Calculated properties

Formula & Symmetry & Case & Method & Remark & Result & experimental value \\
\hline
δ′-NbN & P63/mmc, hexagonal & at p = 8 GPa & r²SCAN & - & ρab (phonon-limited, 300 K) 17.47 μΩ-cm; phonon-limited electrical resistivity ρc at 300 K 14.08 μΩ-cm; electron-phonon coupling constant λ 0.178; mean free path of electrons at 300 K 16.71 nm & NbN (fcc, Fm-3m) at ambient pressure: resistivity 78 μΩ cm; NbN (phase not stated) at ambient pressure: electron–phonon coupling constant 0.95 (femtosecond pump-probe reflectivity); NbN (δ, cubic, B1 (rock-salt), Fm-3m) at ambient pressure: resistivity 60 μΩ cm \\
zirconium tungsten nitride ZrWN & P3m1, trigonal & at the lattice parameters of ZrWC & PBEsol & - & ρab (phonon-limited, 300 K) 26.87 μΩ-cm; phonon-limited electrical resistivity ρc at 300 K 20.21 μΩ-cm; electron-phonon coupling constant λ 0.557; mean free path of electrons at 300 K 5.004 nm & - \\
TaAs2 & I4/mmm & - & PBEsol & - & ρab (phonon-limited, 300 K) 13.18 μΩ-cm; phonon-limited electrical resistivity ρc at 300 K 13.71 μΩ-cm; electron-phonon coupling constant λ 0.762; mean free path of electrons at 300 K 6.422 nm & - \\
hafnium tantalum nitride HfTaN2 & P-6m2, hexagonal & - & PBEsol & - & ρab (phonon-limited, 300 K) 30.79 μΩ-cm; phonon-limited electrical resistivity ρc at 300 K 13.38 μΩ-cm; electron-phonon coupling constant λ 0.419; mean free path of electrons at 300 K 6.790 nm & - \\
Mo-Al compound MoAl2 & P4/mmm, tetragonal & - & r²SCAN & - & ρab (phonon-limited, 300 K) 16.57 μΩ-cm; phonon-limited electrical resistivity ρc at 300 K 23.42 μΩ-cm; electron-phonon coupling constant λ 0.276; mean free path of electrons at 300 K 9.477 nm & MoAl2 (phase not stated): resistivity 241 μΩ cm (293 K) \\
kotulskite (PdTe) & P63/mmc & +1.5% biaxial strain in the (0001) plane, other dimensions held & PBEsol & - & ρab (phonon-limited, 300 K) 26.31 μΩ-cm; phonon-limited electrical resistivity ρc at 300 K 18.52 μΩ-cm; electron-phonon coupling constant λ 0.676; mean free path of electrons at 300 K 5.190 nm & unstrained PdTe (NiAs-type hexagonal, P63/mmc): resistivity 61.7 μΩ cm (single crystal, 300 K, four-probe resistivity); unstrained PdTe (P63/mmc): electron–phonon coupling constant 0.7 (polycrystal, by McMillan's formula, McMillan formula from Tc and a Debye temperature of 200 K) \\
hafnium germanide Hf2Ge & I4/mcm, tetragonal & biaxially strained by -2.4% in the (001) plane & PBEsol & - & ρab (phonon-limited, 300 K) 30.23 μΩ-cm; phonon-limited electrical resistivity ρc at 300 K 12.79 μΩ-cm; electron-phonon coupling constant λ 0.274; mean free path of electrons at 300 K 8.702 nm & unstrained Hf2Ge (I4/mcm): resistivity 40 μΩ cm (polycrystal, 293 K, four-probe) \\
Ba-Al compound BaAl4 & I4/mmm, tetragonal & - & r²SCAN & - & ρab (phonon-limited, 300 K) 17.57 μΩ-cm; phonon-limited electrical resistivity ρc at 300 K 64.32 μΩ-cm; electron-phonon coupling constant λ 0.298; mean free path of electrons at 300 K 11.70 nm & - \\
Zr4Al2CN & P-3m1 & on the lattice of Ti4Al2CN & PBEsol & - & ρab (phonon-limited, 300 K) 24.78 μΩ-cm; phonon-limited electrical resistivity ρc at 300 K 38.13 μΩ-cm; electron-phonon coupling constant λ 0.378; mean free path of electrons at 300 K 6.430 nm & - \\
WC-type MoN & P-6m2 & - & r²SCAN & - & ρab (phonon-limited, 300 K) 24.62 μΩ-cm; phonon-limited electrical resistivity ρc at 300 K 20.10 μΩ-cm; electron-phonon coupling constant λ 1.307; mean free path of electrons at 300 K 2.594 nm & - \\
Ir-Rh-Pt compound IrRhPt2 & P3m1, trigonal & at the lattice parameters of IrRhAl2 & PBEsol & - & ρab (phonon-limited, 300 K) 18.78 μΩ-cm; phonon-limited electrical resistivity ρc at 300 K 26.95 μΩ-cm; electron-phonon coupling constant λ 0.656; mean free path of electrons at 300 K 3.156 nm & - \\
H-phase Ti2AlN & - & - & PBEsol & - & ρab (phonon-limited, 300 K) 16.47 μΩ-cm; phonon-limited electrical resistivity ρc at 300 K 22.41 μΩ-cm; electron-phonon coupling constant λ 0.266; mean free path of electrons at 300 K 8.706 nm & resistivity 34.3 μΩ cm (300 K, residual resistivity ratio 2.8), resistivity 25 μΩ cm (MAX phase, 300 K, residual resistivity ratio 8.5) \\
Ti & P6/mmm, hexagonal & - & r²SCAN & - & ρab (phonon-limited, 300 K) 58.26 μΩ-cm; phonon-limited electrical resistivity ρc at 300 K 54.91 μΩ-cm; electron-phonon coupling constant λ 0.367; mean free path of electrons at 300 K 3.809 nm & Ti (P63/mmc): resistivity 48 μΩ cm (single crystal, along c, 273 K), electron–phonon coupling constant 0.38 (empirical, from tunnelling, Tc and specific heat); Ti (α, hexagonal close-packed, P63/mmc): resistivity 45.35 μΩ cm (single crystal, in the basal plane, 298 K) \\
Na-Au compound NaAu2 & P6/mmm, hexagonal & - & r²SCAN & - & ρab (phonon-limited, 300 K) 6.388 μΩ-cm; phonon-limited electrical resistivity ρc at 300 K 2.599 μΩ-cm; electron-phonon coupling constant λ 0.217; mean free path of electrons at 300 K 27.48 nm & - \\
L11 NiCu & - & - & PBEsol & - & ρab (phonon-limited, 300 K) 3.119 μΩ-cm; phonon-limited electrical resistivity ρc at 300 K 3.441 μΩ-cm; electron-phonon coupling constant λ 0.102; mean free path of electrons at 300 K 26.26 nm & - \\
hcp Y & P63/mmc, hexagonal & at p = 1.5 GPa & PBEsol & - & ρab (phonon-limited, 300 K) 73.33 μΩ-cm; phonon-limited electrical resistivity ρc at 300 K 34.46 μΩ-cm; electron-phonon coupling constant λ 0.788; mean free path of electrons at 300 K 1.987 nm & Y (hexagonal, P63/mmc) at ambient pressure: resistivity 72 μΩ cm (in the basal plane); Y (α, P63/mmc) at ambient pressure: electron–phonon coupling constant 0.3; Y (α, hcp, P63/mmc) at ambient pressure: resistivity 35 μΩ cm (along c, 298 K) \\
hafnium vanadium niobium nitride HfV2NbN4 & P-6m2, hexagonal & - & PBEsol & doubtful & ρab (phonon-limited, 300 K) 19.22 μΩ-cm; phonon-limited electrical resistivity ρc at 300 K 159.1 μΩ-cm; electron-phonon coupling constant λ 0.209; mean free path of electrons at 300 K 10.20 nm & - \\
Ag-In compound Ag3In & P-3m1, trigonal & - & PBEsol & doubtful & ρab (phonon-limited, 300 K) 5.721 μΩ-cm & - \\
ordered Hf0.5Zr0.5C & P4/mmm, tetragonal & - & PBEsol & - & ρab (phonon-limited, 300 K) 15.87 μΩ-cm; phonon-limited electrical resistivity ρc at 300 K 15.66 μΩ-cm; electron-phonon coupling constant λ 0.174; mean free path of electrons at 300 K 22.26 nm & - \\
alpha-Mg & - & - & r²SCAN & - & ρab (phonon-limited, 300 K) 4.324 μΩ-cm; phonon-limited electrical resistivity ρc at 300 K 3.862 μΩ-cm; electron-phonon coupling constant λ 0.229; mean free path of electrons at 300 K 26.92 nm & resistivity 4.48 μΩ cm (hcp, in the basal plane, 298 K), resistivity 3.94 μΩ cm (single crystal, along c, 300 K), electron–phonon coupling constant 0.35 (recommended thermodynamic lambda) \\
gamma-MoC & - & - & r²SCAN & - & ρab (phonon-limited, 300 K) 7.846 μΩ-cm; phonon-limited electrical resistivity ρc at 300 K 10.09 μΩ-cm; electron-phonon coupling constant λ 0.182; mean free path of electrons at 300 K 22.63 nm & MoC (hexagonal): resistivity 50 μΩ cm; MoC (phase not stated): electron–phonon coupling constant 0.67 \\
zirconium titanium carbide ZrTiC & R3m, rhombohedral & - & r²SCAN & - & ρab (phonon-limited, 300 K) 24.12 μΩ-cm; phonon-limited electrical resistivity ρc at 300 K 48.74 μΩ-cm; electron-phonon coupling constant λ 0.391; mean free path of electrons at 300 K 5.349 nm & - \\
ruthenium oxide RuO2 & P42/mnm, tetragonal & biaxially strained by +1% in the (001) plane & r²SCAN & - & ρab (phonon-limited, 300 K) 36.63 μΩ-cm; phonon-limited electrical resistivity ρc at 300 K 40.36 μΩ-cm; electron-phonon coupling constant λ 0.853; mean free path of electrons at 300 K 4.940 nm & unstrained RuO2 (P42/mnm): resistivity 50 μΩ cm (approximate value), resistivity 36 μΩ cm (along c, 295 K, AC four-probe) \\
hafnium silicide Hf2Si & I4/mcm, tetragonal & - & PBEsol & - & ρab (phonon-limited, 300 K) 34.09 μΩ-cm; phonon-limited electrical resistivity ρc at 300 K 13.58 μΩ-cm; electron-phonon coupling constant λ 0.245; mean free path of electrons at 300 K 9.407 nm & - \\
Ti-W-Al compound Ti3W3Al2 & R32, rhombohedral & - & PBEsol & doubtful & ρab (phonon-limited, 300 K) 161.8 μΩ-cm; phonon-limited electrical resistivity ρc at 300 K 173.4 μΩ-cm; electron-phonon coupling constant λ 1.176; mean free path of electrons at 300 K 1.031 nm & - \\
V2AlC MAX phase & P63/mmc, hexagonal & - & PBEsol & - & ρab (phonon-limited, 300 K) 12.55 μΩ-cm; phonon-limited electrical resistivity ρc at 300 K 49.74 μΩ-cm; electron-phonon coupling constant λ 0.269; mean free path of electrons at 300 K 7.945 nm & resistivity 25 μΩ cm (211 MAX phase, 300 K), resistivity 25 μΩ cm (300 K) \\
Ti2CN & P-6m2 & - & r²SCAN & - & ρab (phonon-limited, 300 K) 39.65 μΩ-cm; phonon-limited electrical resistivity ρc at 300 K 9.848 μΩ-cm; electron-phonon coupling constant λ 0.470; mean free path of electrons at 300 K 7.315 nm & - \\
ordered Nb0.25Ta0.75 & P4/mmm, tetragonal & at the lattice parameters of NbMo3 & PBEsol & - & ρab (phonon-limited, 300 K) 10.33 μΩ-cm; phonon-limited electrical resistivity ρc at 300 K 10.01 μΩ-cm; electron-phonon coupling constant λ 0.894; mean free path of electrons at 300 K 4.306 nm & - \\
hcp Sc & P63/mmc & - & r²SCAN & - & ρab (phonon-limited, 300 K) 83.89 μΩ-cm; phonon-limited electrical resistivity ρc at 300 K 34.79 μΩ-cm; electron-phonon coupling constant λ 0.629; mean free path of electrons at 300 K 1.887 nm & resistivity 70.9 μΩ cm (in the basal plane, 295 K, handbook value), resistivity 30 μΩ cm (hcp, along c, 298 K) \\
ZrScN2 & P4/mmm & 1 + 1 superlattice & r²SCAN & - & ρab (phonon-limited, 300 K) 11.21 μΩ-cm; phonon-limited electrical resistivity ρc at 300 K 10.44 μΩ-cm; electron-phonon coupling constant λ 0.424; mean free path of electrons at 300 K 10.46 nm & - \\
alpha-Ta2C & P-3m1 & +1% uniaxial strain along [0001] & r²SCAN & - & ρab (phonon-limited, 300 K) 16.11 μΩ-cm; phonon-limited electrical resistivity ρc at 300 K 12.88 μΩ-cm; electron-phonon coupling constant λ 0.194; mean free path of electrons at 300 K 17.28 nm & unstrained Ta2C (P-3m1): resistivity 49 μΩ cm (293 K) \\
hafnium vanadium molybdenum carbide HfVMoC2 & R3m, rhombohedral & at the lattice parameters of TiVMoC2 & PBEsol & - & ρab (phonon-limited, 300 K) 18.10 μΩ-cm; phonon-limited electrical resistivity ρc at 300 K 18.81 μΩ-cm; electron-phonon coupling constant λ 0.341; mean free path of electrons at 300 K 8.940 nm & - \\